Computed values

With DFT (PBE), we obtain for ordered PbS$_{0.75}$Te$_{0.25}$ (space group Cm, #8) (P1-type order, 46% pairs of dissimilar atoms) a cell volume per atom of 29.7 Å^3/atom. With DFT (PBE), we obtain for α-disodium disulfide (-2% biaxial strain parallel to (0001)) a cell volume per atom of 22.1 Å^3/atom. As measured, unstrained NaS (R-3m) has a volume of 26.23 Å³/atom (diffraction). With DFT (PBEsol), we obtain for TiW$_{6}$ (space group Fmmm, #69) (+1.2% biaxial strain parallel to (001)) a cell volume per atom of 15.9 Å^3/atom. Calculations on YGaN$_{2}$ (space group P4/mmm, #123) (pressurized to 3 GPa) with DFT (PBE) yield a cell volume per atom of 12.6 Å^3/atom. Calculations on Ta2Nb2CN3 (space group P4/mmm) with PET-OMat-S (machine-learned potential) yield a cell volume per atom of 11.0 Å^3/atom. Calculations on ordered Cd$_{0.5}$Zn$_{0.5}$F$_{2}$ (space group Cmmm, #65) with DFT (PBEsol) yield a cell volume per atom of 13.4 Å^3/atom. Calculations on ordered SiS$_{0.25}$Se$_{1.75}$ (space group C2, #5) with SevenNet-l3i5 (machine-learned potential) yield a cell volume per atom of 27.0 Å^3/atom. With SevenNet-0 (machine-learned potential), we obtain for SrIn$_{2}$Ta$_{2}$O$_{9}$ (space group I4/mmm, #139) (pressurized to 4 GPa) a cell volume per atom of 13.2 Å^3/atom.